DFT results

crystal & symmetry & system & theory & remark & result & experiment \\
\hline
RbZrRh5As2 & P4/mmm & (001) surface plane, another cut & DFT-PBE & - & surface energy γ 0.5 J m-2 & - \\
ZrSe2S & P21/m & - & r2SCAN+rVV10 & - & crystal density 5.13 g/cm^3; decomposition energy (negative if stable) -22 meV/atom; cohesive energy 4.95 eV/atom & - \\
yellow-phase CsSnI3 & Pnma & - & the study of doping limits (r2SCAN+rVV10, against HSE06's band edges) & - & p-type doping limit above the VBM -0.08 eV; n-type pinning energy below the CBM 1.08 eV & - \\
CaTi(BO3)2 & R-3 & - & DFT-r2SCAN & - & formation energy per atom -3.0 eV/atom & - \\
TbPdAl & P-62m & - & DFT-r2SCAN & 4f moments left out & net magnetization 0.0 μB/atom & - \\
Th16As2O29 & I-42m & temperature: 300 & PET-MAD, anharmonic (SCPH), on a structure that the potential relaxed and DFT didn't & - & static frequency of the softest supercell mode at 300 K from SCPH with an MLIP -50 cm⁻¹; static-limit frequency of the lowest-lying mode that doubles the unit cell, from SCPH at 300 K with a machine-learned force field -50 cm⁻¹; static frequency of the lowest Γ-point optical phonon, if polar, at 300 K from SCPH with a machine-learned potential -32 cm⁻¹; SCPH anharmonicity parameter σ at T = 300 K with quantum nuclear motion, using a machine-learning interatomic potential 0.35; degree of anharmonicity σ at 300 K from SCPH with a machine-learning interatomic potential, neglecting zero-point vibrations 0.34 & - \\
matlockite PbClF & - & - & DFT-r2SCAN & - & r2SCAN electronic dielectric constant 4.36 & - \\
WSe2 with 20% WS2, doped with 10^20.7 cm⁻³ Nb, grown at 1100 °C with anion share 0.8 & - & - & VASP (PBEsol with hybrid band edges) & an upper limit & log10(compensating charge concentration [cm^-3]) 12 & - \\
RhOF & P213 & - & DFT-r2SCAN & - & modulus of elasticity in shear 103 GPa; Young's modulus (Y) 266 GPa & - \\
InO(OH) & Pmn21 & - & DFT-r2SCAN & - & atomic volume 10 Å^3/atom & volume 9.80 Å³/atom (diffraction) \\
CuGaS2, doped with 10^20.08 cm⁻³ Be, grown at 950 °C with anion share 1 and copper share 1 & - & - & our DFT code (r2SCAN) & - & thermodynamic supersaturation -0.303 eV & - \\
Tl3TaS4 & I-43m & (110) surface plane & r2SCAN+rVV10 & - & semilocal ionization energy 5.66 eV; semilocal EA 2.84 eV & - \\